Calculated properties

DFT-PBEsol predicts that Zr2VC3 [P4/mmm] (fixed Ta2VC3 cell) has a computed band gap of 0.00 eV. optB86b-vdW predicts that In3Ga2As2Sb3 [R3m] (remark: doubtful: it includes the strain energy of another functional's geometry) has a formation energy of -0.12 eV per atom. Tersoff (force field) gives SiGe [Pmma] a volume of 21.3 Å^3/atom. DFT-PBEsol gives Cd2MgZn3Te6 [P1] an electron effective mass of 0.09 m₀. DFT-r2SCAN gives GaAlB3N5 [R3m] (+1.5% biaxial strain in the (0001) plane) a computed band gap of 3.31 eV. WC predicts that ordered Sc0.5Al0.5N [P-4m2] (+1% (001) biaxial strain) has an energy relative to the unstrained structure of 1.261 meV/atom and a half-trace of the in-plane stress tensor (compression negative) of 1.553 GPa. DFT (LDA) gives Ti4PdInC2 [P-6m2] (fixed Ti4CuInC2 cell) a density of electronic states g(E) within roughly 0.2 eV on either side of the Fermi level of 0.687 states/eV per atom. AM05 gives LiSrP [P-6m2] (+1.2% (11-20) biaxial strain) (remark: without LO-TO splitting) an ω_max(Γ) of 438 1/cm. When CuSbS2 (Pnma) is measured, the formation enthalpy is -126.9 kJ/mol, or -0.3288 eV/atom (powder, 298 K, EMF with a Cu+ solid electrolyte). PBEsol+D3(BJ) gives chalcostibite CuSbS2 (remark: doubtful: it includes the strain energy of another functional's geometry) a formation energy of -0.32 eV per atom. DFT-PBEsol predicts that Mg4Rh3Ni [R-3m] has a volume of 14.4 Å^3/atom. DFT (LDA) predicts that V2Pt3Zn [P4/mmm] has a lowest optical phonon frequency at Γ (imaginary shown as negative) of 69.84 1/cm. MS2 gives Au2Al2STeSe2 [C2] (remark: doubtful: it includes the strain energy of another functional's geometry) a formation energy of -0.46 eV per atom. WC gives LiAu2Si [Fm-3m] an elastic stiffness constant C44 of 59.57 GPa and a ν_H of 0.363. LAK predicts that CaMg2H6 [P4/mmm] has a formation energy of -0.40 eV per atom. BEEF-vdW gives SrRhSi [P4/nmm] (fixed SrCoSi cell) a density of electronic states g(E) within roughly 0.2 eV on either side of the Fermi level of 0.485 states/eV per atom. SOGGA gives GdSc3In2N6 [P3m1] a formation energy of -1.24 eV per atom. DFT-PBEsol predicts that hexagonal NbB2 has a volume of 9.1 Å^3/atom. HISS predicts that MnIn [Pm-3m] (remark: not the ground state) has a computed band gap of 0.00 eV. DFT-HSE06 predicts that PtS [R3m] has a lowest optical phonon frequency at Γ (imaginary shown as negative) of 84.72 1/cm. DD-RSH-CAM predicts that Lu2NbPO8 [P-42m] has a computed band gap of 6.41 eV. SevenNet-l3i5+D3(BJ) (machine-learned potential) gives Cs2AgTlCl5F [I4mm] a maximum zone-centre phonon frequency ω_max of the modelled cell of 286.9 1/cm. DFT (LDA) gives B2PAs [P-4m2] (-2.4% axial strain in the [100] direction) a computed lowest direct bandgap of 1.055 eV. MS-PBEl predicts that Y2CuAu [Fm-3m] has a volume of 22.1 Å^3/atom. rigid-ion Morse (force field) gives Sr3CaO4 [Pm-3m] (+0.5% uniaxial strain along [001]) an energy relative to the unstrained structure of 0.218 meV/atom and a tension-positive uniaxial stress of 0.855 GPa.